Calculated properties

Measurements on Cs3Sb2Br9 (P-3m1) find a volume of 37.80 Å³/atom (diffraction). Within BEEF-vdW, Cs3Sb2Br9 [P-3m1, trigonal] is found to have a V/N of 42 A^3/atom. Measurements on CuCdSe2O6 (P21/c) find a volume of 14.13 Å³/atom (293 K, diffraction). CuCdSe2O6 [P2_1/c, monoclinic] was studied in GGA-PBE, where its V/N equals 16 A^3/atom. Within BLYP, CrOCl [Pmmn, orthorhombic] (remark: it relaxed far from the starting structure) is found to have a V/N of 29 A^3/atom. HgCdSBr [Cmmm] was studied in vdW-DF3-opt2, where its V/N equals 27 A^3/atom. Measurements on Cr2MgO4 (Fd-3m) find a volume of 10.33 Å³/atom (diffraction). Within B3LYP, spinel Cr2MgO4 is found to have a V/N of 11 A^3/atom. Experiment gives ZnO (P63mc) a volume of 11.90 Å³/atom (298 K, diffraction). Within HSE, zincite (ZnO) is found to have a V/N of 12 A^3/atom. As measured, SnHfNi2 (Fm-3m) has a volume of 15.19 Å³/atom (diffraction). Within DFT-LDA, L21 SnHfNi2 is found to have a V/N of 14 A^3/atom. In the lab, Nb3Ir (Pm-3n) shows a volume of 16.89 Å³/atom (diffraction). Within AM05, Nb3Ir [Pm-3n] is found to have a V/N of 17 A^3/atom. Experiment gives Cu3SbSe4 (I-42m) a volume of 22.59 Å³/atom (diffraction). permingeatite (Cu3SbSe4) was studied in GGA-PBEsol, where its V/N equals 22 A^3/atom. Experiment gives Ir2Sc (Fd-3m) a volume of 16.53 Å³/atom (diffraction). Within vdW-DF3-opt2, cubic Laves phase Ir2Sc is found to have a V/N of 17 A^3/atom. In experiments on Li2ZrF6 (P-31m), the volume is 11.12 Å³/atom (diffraction). Within revPBE+D3, Li2ZrF6 [P-31m] is found to have a V/N of 11 A^3/atom. Experiment gives KBr (Fm-3m) a volume of 35.69 Å³/atom (diffraction). rock-salt KBr [Fm-3m, cubic] was studied in r²SCAN, where its V/N equals 36 A^3/atom. Experimentally, RhLaO3 (Pnma) has a volume of 12.43 Å³/atom (294 K, diffraction). perovskite RhLaO3 was studied in BEEF-vdW, where its V/N equals 13 A^3/atom. Cs2TeI6 [Fm-3m] was studied in r²SCAN+D4, where its V/N equals 46 A^3/atom. Within rVV10, Pb3BiP3O12 [Cc, monoclinic] is found to have a V/N of 15 A^3/atom. As measured, SnTiCo2 (Fm-3m) has a volume of 14.02 Å³/atom (diffraction). Within GGA-PBE, Heusler SnTiCo2 is found to have a V/N of 14 A^3/atom. In experiments on Bi4CsTe6 (C2/m), the volume is 36.49 Å³/atom (293 K, diffraction). Within HSEsol, Bi4CsTe6 [C2/m, monoclinic] is found to have a V/N of 36 A^3/atom. In experiments on NiSi (Pnma), the volume is 12.10 Å³/atom (diffraction). MnP-type NiSi [Pnma, orthorhombic] was studied in PBEsol, at 300 K with vibrations, on the crystal relaxed again in that, where its V/N equals 12 A^3/atom. In the lab, ZrSiO4 (I41/amd) shows a volume of 10.90 Å³/atom (diffraction). Within r²SCAN, at 300 K with vibrations, zircon (ZrSiO4) is found to have a V/N of 11 A^3/atom. As measured, Mn3Si (Fm-3m) has a volume of 11.71 Å³/atom (diffraction). D03 Mn3Si was studied in LAK, where its V/N equals 14 A^3/atom. In experiments on RuZr (Pm-3m), the volume is 17.16 Å³/atom (diffraction). Within BLYP, CsCl-type RuZr is found to have a V/N of 18 A^3/atom. Experimentally, Sn3MgCs2Se8 (P212121) has a volume of 33.29 Å³/atom (293 K, diffraction). Within GGA-PBE, Sn3MgCs2Se8 [P2_12_12_1, orthorhombic] is found to have a V/N of 37 A^3/atom. When TiNiO3 (R-3) is measured, the volume is 10.08 Å³/atom (diffraction). ilmenite TiNiO3 [R-3, rhombohedral] was studied in r²SCAN+U, where its V/N equals 10 A^3/atom. Experiment gives BiNaCs2Cl6 (Fm-3m) a volume of 31.87 Å³/atom (298 K, diffraction). double perovskite BiNaCs2Cl6 was studied in LAK, where its V/N equals 32 A^3/atom. As measured, ZnEu2BaO5 (Pnma) has a volume of 14.48 Å³/atom (diffraction). ZnEu2BaO5 [Pnma, orthorhombic] was studied in HSE06+D3, where its V/N equals 14 A^3/atom. As measured, PbCrO4 (P21/c) has a volume of 14.67 Å³/atom (diffraction). PbCrO4 [P21/c] was studied in optB86b-vdW, where its V/N equals 15 A^3/atom. When Hf2Cu (I4/mmm) is measured, the volume is 18.64 Å³/atom (diffraction). MoSi2-type Hf2Cu [I4/mmm] was studied in GGA-PBEsol, where its V/N equals 18 A^3/atom. When Al2Mg3Si3O12 (Ia-3d) is measured, the volume is 9.36 Å³/atom (30 K, diffraction). pyrope (Al2Mg3Si3O12) was studied in r²SCAN, where its V/N equals 9 A^3/atom. As measured, Sn3HgCs2S8 (P212121) has a volume of 30.25 Å³/atom (293 K, diffraction). Sn3HgCs2S8 [P2_12_12_1, orthorhombic] was studied in r²SCAN, where its V/N equals 32 A^3/atom. Within r²SCAN, goslarite (ZnSO4·7H2O) is found to have a V/N of 9 A^3/atom. When CdF2 (Fm-3m) is measured, the volume is 13.03 Å³/atom (diffraction). Within B3LYP, fluorite CdF2 [Fm-3m, cubic] is found to have a V/N of 14 A^3/atom. antifluorite Mg2Ge was studied in HSE06+D3, where its V/N equals 21 A^3/atom.